## fangite (Tl3AsS4)
r²SCAN+D3 results
remark: D3 may have made this false
average volume per atom: 28.9 Å3/atom
lab value: volume 27.39 Å³/atom (diffraction)